We ran HSE06 on the (010) surface of Ge3Se2Te (P21/m) (4.0 Å film) and found that its E<sub>vac</sub> − E<sub>CBM</sub> is 3.54 eV.
We ran SevenNet-l3i5 (machine-learned potential) on Ba3ScAlBi4 (Cm) and found that its mean atomic volume is 37.7 A^3/atom.
When the (101) surface plane of TmZnSn<sub>2</sub> (#129) (4.0 Å thin film) is calculated with PBEsol, the electron work function is 3.80 eV.
We ran r2SCAN on BaSr3Pd (I4mm) and found that its lattice parameter a is 6.147 Å, its c-axis lattice parameter is 12.69 Å, its calculated density is 3.510 g/cm3, its average nearest-neighbor distance is 3.042 Å and its closest atom–atom distance is 2.996 Å.
We ran HSE06 on Ga<sub>Cd</sub> in CdHgZn<sub>2</sub>S<sub>4</sub> (#6) (1 of 4 replaced) (remark: doubtful: it includes the strain energy of another functional's geometry) and found that its substitution energy E<sub>sub</sub> is 1.03 eV.
When the (10-10) surface plane of CsNiI<sub>3</sub> (#194) (20.5 Å thin film) is calculated with r²SCAN+rVV10 (remark: not the ground state), the E<sub>surf</sub> is 0.18 J/m2.
When V<sub>3</sub>Rh<sub>2</sub> (#69) is calculated with vdW-DF, the near-Fermi-level density of states (DOS, window half-width ≈ 0.4 eV) is 1.119 states/eV per atom.
We ran PBEsol+DMFT on the (100) surface of FeRhCo2 (I-4m2) (3.6 Å film) and found that its largest screened d-shell local moment in the paramagnetic phase is 2.860 μ_B and its largest instantaneous d-shell magnetic moment is 2.982 μ_B.
We ran rMS-RPBEl on La<sub>5</sub>RuSe<sub>4</sub> (#87) and found that its calculated E<sub>gap</sub> is 0.00 eV.
We ran r2SCAN on Ru<sub>Co</sub> (5-fold site) in La<sub>2</sub>RhCo<sub>3</sub>As<sub>4</sub> (#21) (1 of 9 replaced) and found that its near-Fermi-level density of states (DOS, window half-width ≈ 0.4 eV) is 0.568 states/eV per atom, its spin polarisation near the Fermi level is -2.00 %, its total spin moment per cell is 3.893 μ_B and its maximum spin magnetic moment on a single atom is 1.444 μ_B.
When InAl<sub>2</sub>Ga<sub>3</sub>PAs<sub>5</sub> (#8) is calculated with r2SCAN, the calculated density is 4.661 g/cm3, the average nearest-neighbor distance is 2.438 Å, the lattice parameter a is 17.59 Å, the lattice parameter b is 4.040 Å, the c-axis lattice parameter is 8.073 Å and the cell angle beta (conventional cell) is 103.3 deg.
When the (001) surface plane of BaSe<sub>3</sub> (barium triselenide) (#63) (5.8 Å thin film) is calculated with r2SCAN, the ionization potential (IP) is 4.94 eV.
We ran HSE06 on SnAg2BeTe3S (#1) and found that its mean atomic volume is 27.8 A^3/atom.
We ran r²SCAN+SOC on the (110) surface plane of Ag<sub>2</sub>Cu<sub>7</sub> (#139) (7.7 Å thin film) (remark: doubtful: it includes the strain energy of another functional's geometry) and found that its E<sub>surf</sub> is 1.44 J/m2.
We ran OFR2 on WMo<sub>7</sub>N<sub>4</sub> (#25) and found that its near-Fermi-level density of states (DOS, window half-width ≈ 0.4 eV) is 0.610 states/eV per atom.
We ran r²SCAN+SOC on W<sub>Mo</sub> (3-fold site) in HfMoCN (#157) (1 of 9 replaced) (remark: doubtful: it includes the strain energy of another functional's geometry) and found that its substitution energy E<sub>sub</sub> is 0.17 eV.
We ran r2SCAN on the (11-20) surface of Cs3GaF6 (R-3) (10.1 Å film) (remark: doubtful: the cells may differ in a second way, such as a distortion that only some of them made, so their differences needn't come from the stated change) and found that its calculated E<sub>g</sub> (direct) is 6.375 eV.
When HfTiSe<sub>3</sub>Te (#6) is calculated with rVV10, the near-Fermi-level density of states (DOS, window half-width ≈ 0.2 eV) is 0.285 states/eV per atom.
In the lab, undoped SnO2 (rutile, P42/mnm) shows a band gap of 3.62 eV (298 K). We ran DD-r²SCANH on Rh substituting for Sn in rutile SnO2 (P42/mnm) (1 in 16) and found that its calculated largest energy gap near the Fermi level is 3.132 eV, its calculated gap between the highest occupied and lowest unoccupied levels is 3.132 eV, its total spin moment per cell is 1 μ_B and its maximum spin magnetic moment on a single atom is 0.677 μ_B.
When Rh<sub>Hf</sub> (15-fold site) in Hf<sub>5</sub>Si<sub>3</sub> (#193) (1 of 20 replaced) is calculated with HISS, the near-Fermi-level density of states (DOS, window half-width ≈ 0.4 eV) is 0.370 states/eV per atom.
Experimentally, undoped CaSiN2 (Pbca) has an optical gap of 4.5 eV (at an unstated temperature, by diffuse reflectance). We ran PBEsol on S<sub>N</sub> (site 2 of 2) in CaSiN<sub>2</sub> (calcium silicon nitride) (#33) (1 of 16 replaced) and found that its calculated largest energy gap near the Fermi level is 2.930 eV and its calculated gap between the highest occupied and lowest unoccupied levels is 0.000 eV.
When a thin film exposing the (11-20) face of ZnSnSbBi (about 9 Å thick, orientation given in the ordered crystal's axes, with arsenic in place of the outermost bismuth) is calculated with HSE06, the E<sub>vac</sub> − E<sub>CBM</sub> is 4.36 eV.
In experiments on ZrS2 (phase not stated), the band gap is 1.68 eV (single crystal, 298 K, indirect, E perpendicular to c, optical transmission). We ran PBEsol on ZrS<sub>2</sub> (zirconium disulphide) (#186) and found that its calculated largest energy gap near the Fermi level is 0.820 eV and its calculated gap between the highest occupied and lowest unoccupied levels is 0.820 eV.
We ran r²SCAN+rVV10 on Re<sub>Bi</sub> in rhombohedral bismuth triselenide (#166) (1 of 14 replaced) (remark: doubtful: the moment doesn't fit the electron count, so bands are partly filled on this k-mesh) and found that its total spin moment per cell is 2.222 μ_B and its maximum spin magnetic moment on a single atom is 1.511 μ_B.
When H<sub>O</sub> (site 2 of 3) in Al<sub>4</sub>CO<sub>4</sub> (aluminium tetraoxycarbide) (#36) (1 of 16 replaced) is calculated with r2SCAN, the total spin moment per cell is 1 μ_B and the maximum spin magnetic moment on a single atom is 0.081 μ_B.
When Cd substituting for Ga (site 1 of 6) in Ga2NP (Cm) (1 in 12) is calculated with r2SCAN, the lattice parameter a is 18.61 Å, the lattice parameter b is 3.467 Å, the c-axis lattice parameter is 5.850 Å, the average nearest-neighbor distance at the 3-coordinate dopant site is 2.261 Å and the relative variation of the volume per atom is 2.168 %.
When Zr substituting for In (6-fold site) in In3S4 (I41/amd) (1 in 12) is calculated with SevenNet-l3i5 (machine-learned potential) (remark: doubtful), the substitution energy E<sub>sub</sub> is -1.89 eV.
We ran PBEsol on Eu<sub>Ca</sub> in CaLaAuCu (#216) (1 of 8 replaced) and found that its near-Fermi-level density of states (DOS, window half-width ≈ 0.4 eV) is 0.794 states/eV per atom, its spin polarisation near the Fermi level is 16.06 %, its total spin moment per cell is 7.029 μ_B and its maximum spin magnetic moment on a single atom is 6.775 μ_B.
We ran HSE06 on Sn<sub>Mg</sub> (site 2 of 3) in wadsleyite (dimagnesium silicate) (#74) (1 of 16 replaced) and found that its lattice parameter a is 5.755 Å, its lattice parameter b is 11.51 Å, its c-axis lattice parameter is 8.370 Å, its average nearest-neighbor distance at the 6-coordinate dopant site is 2.335 Å and its relative variation of the volume per atom is 3.043 %.
When the (110) surface plane of Fe<sub>5</sub>Co<sub>4</sub> (#139) (11.9 Å thin film) is calculated with r2SCAN, the electron work function is 4.93 eV.
When the (010) surface plane of CsAsH (#12) (5.6 Å thin film) is calculated with HSE06, the calculated E<sub>gap</sub> is 1.25 eV.
We ran vdW-DF-cx on the (110) surface plane of La<sub>2</sub>Ti<sub>2</sub>O<sub>7</sub> (lanthanum dititanate) (#12) (11.6 Å thin film) and found that its E<sub>vac</sub> − E<sub>CBM</sub> is 1.78 eV.